| compound | symmetry | method | remark | heat of formation [eV per atom] | measured |
|---|---|---|---|---|---|
| tetragonal Ni₅Au₃ | #119 | DFT-LDA | doubtful: it includes the strain energy of another functional's geometry | 0.10 | - |
| MoNi3Ag4 | R3m | r2SCAN meta-GGA | doubtful | 0.35 | - |
| Ba6Re2N6O | R-3 | MS-PBEl | doubtful: it includes the strain energy of another functional's geometry | -0.83 | - |
| rhombohedral CdPb₄S₂Se₃ | #160 | r2SCAN meta-GGA | - | -0.66 | - |
| PdIrSi2 | P4mm | DFT-LDA | - | -0.58 | - |
| tetragonal Ag₅ScAs | #123 | r2SCAN meta-GGA | - | 0.03 | - |
| monoclinic RhAuS₂ | #13 | r2SCAN meta-GGA | - | -0.47 | - |
| cubic silicon disulfide | #205 | r2SCAN+rVV10 | doubtful: it includes the strain energy of another functional's geometry | -0.29 | SiS2 (Ibam): formation enthalpy = -250 kJ/mol (298 K, thermochemical tables) |
| rhombohedral Cd₅Mg₂Se₂Te₅ | #160 | DFT (PBEsol) | - | -0.57 | - |
| orthorhombic Al₇CoW₂Ti₂ | #44 | MS0 | doubtful: it includes the strain energy of another functional's geometry | -0.19 | - |
| rhombohedral Sn₃Se₅Te | #146 | vdW-DF-cx | doubtful: it includes the strain energy of another functional's geometry | -0.33 | - |
| orthorhombic Al₃AgY₄ | #25 | r2SCAN meta-GGA | - | -0.43 | - |